Computed values

AuSb₂ in No. 225 was studied in LDA, where its average volume per atom equals 25.7 Å³ per atom. When it is measured, the volume is 24.57 Å³/atom (diffraction).
Au2B3 in P63/mmc was studied in PET-OMat-S (machine-learned potential), where its average volume per atom equals 12.0 Å³ per atom.
Cd2InAl3O8 in Cm (+1.5% biaxial strain in the (001) plane) was studied in MACE-MPA-0 (machine-learned potential), where its average volume per atom equals 11.9 Å³ per atom.
Within revPBE, CsHg4As3 in P4/mmm is found to have an average volume per atom of 28.2 Å³ per atom.
rock-salt InN in Fm-3m (at 3 GPa) was studied in PBE+rVV10L, where its average volume per atom equals 12.7 Å³ per atom. Experimentally, InN (P63mc) at ambient pressure has a volume of 15.39 Å³/atom (diffraction).
Within PBEsol, pyrochlore Y₂Mn₂O₇ (-1.5% strain applied along the [001] axis) is found to have an average volume per atom of 10.8 Å³ per atom. In the lab, unstrained Y2Mn2O7 (Fd-3m) shows a volume of 11.03 Å³/atom (diffraction).
Within PBE+U, K₂Fe₄Zn₂O₇ in No. 136 is found to have an average volume per atom of 14.2 Å³ per atom.
Within SevenNet-l3i5 (machine-learned potential), ordered PbHf₀.₅Zr₀.₅O₃ in No. 123 is found to have an average volume per atom of 14.6 Å³ per atom.
Within PBE+D3(BJ), WReSe₄ in No. 11 is found to have an average volume per atom of 20.2 Å³ per atom.
Within PET-OMat-S (machine-learned potential), SrSi₂ in No. 164 is found to have an average volume per atom of 23.6 Å³ per atom. Experiment gives SrSi2 (P4332) a volume of 23.26 Å³/atom (diffraction).
Within r²SCAN+rVV10, PbAs₂Se₂Te₂ in No. 166 is found to have an average volume per atom of 27.2 Å³ per atom.
ZrSiC₂ in No. 156 was studied in PBE, where its average volume per atom equals 13.4 Å³ per atom.
Within PBEsol, PtVGeSi in Pm (-1.5% biaxial strain in the (001) plane) is found to have an average volume per atom of 14.7 Å³ per atom.
In3AsSb2 in I-4m2 was studied in MACE-MPA-0 (machine-learned potential), where its average volume per atom equals 33.9 Å³ per atom.
fluorite-type SiO₂ was studied in LDA, where its average volume per atom equals 7.7 Å³ per atom. Experimentally, SiO2 (P3221) has a volume of 12.56 Å³/atom (diffraction).
ordered Sn₀.₁Si₀.₄Ge₀.₅ in No. 8 (-3% strain applied along the [001] axis) was studied in r2SCAN, where its average volume per atom equals 22.1 Å³ per atom.
CsCNS in No. 62 ((001) in-plane biaxial strain of -0.5%) was studied in PET-OMat-S (machine-learned potential), where its average volume per atom equals 28.3 Å³ per atom. Experiment gives unstrained CsCNS (Pnma) a volume of 26.31 Å³/atom (diffraction).
HfZrSnS₆ in No. 156 was studied in PBE+D3(BJ), where its average volume per atom equals 21.9 Å³ per atom.
W2MoO9 in Cmmm (-2.25% uniaxial strain along [010]) was studied in PBEsol, where its average volume per atom equals 14.8 Å³ per atom.
ordered Sn₀.₃Si₀.₇ in No. 160 ((0001) in-plane biaxial strain of -3%) was studied in PBEsol, where its average volume per atom equals 22.9 Å³ per atom.
ZrWTe₈ in No. 89 was studied in PET-OMat-S (machine-learned potential), where its average volume per atom equals 30.4 Å³ per atom.
CdSiNSb in P3m1 was studied in MACE-MPA-0 (machine-learned potential), where its average volume per atom equals 21.6 Å³ per atom.
MoC in No. 156 ((0001) in-plane biaxial strain of -1.5%) was studied in PET-OMat-S (machine-learned potential), where its average volume per atom equals 11.8 Å³ per atom.
Y₃TlP₄ in No. 221 was studied in LDA, where its average volume per atom equals 21.8 Å³ per atom.
anatase-type ZrO₂ ((001) in-plane biaxial strain of +3%) was studied in PET-OMat-S (machine-learned potential), where its average volume per atom equals 15.0 Å³ per atom. In the lab, unstrained ZrO2 (P21/c) shows a volume of 11.88 Å³/atom (diffraction).
Within SevenNet-0 (machine-learned potential), ZrVN₂ in No. 123 is found to have an average volume per atom of 10.8 Å³ per atom.
ZrTe₂ in No. 164 was studied in r²SCAN+rVV10, where its average volume per atom equals 31.0 Å³ per atom.
Within WC, CuO in No. 131 ((001) in-plane biaxial strain of +2.4%) is found to have an average volume per atom of 11.1 Å³ per atom. As measured, unstrained CuO (C2/c) has a volume of 10.13 Å³/atom (diffraction).
InGaAlSb₃ in No. 8 (relaxed from Cm polymorph 2) was studied in MACE-MPA-0+D3(BJ) (machine-learned potential), where its average volume per atom equals 30.6 Å³ per atom.
Within PBE, VNBr in No. 65 (at 6 gigapascals) is found to have an average volume per atom of 14.5 Å³ per atom.
Within PBEsol, ordered Zn₀.₅Cd₀.₅Te in No. 115 is found to have an average volume per atom of 31.0 Å³ per atom.
Within MACE-MPA-0 (machine-learned potential), In₂GeSiO₇ in No. 8 ((001) in-plane biaxial strain of +1.6%) is found to have an average volume per atom of 13.1 Å³ per atom.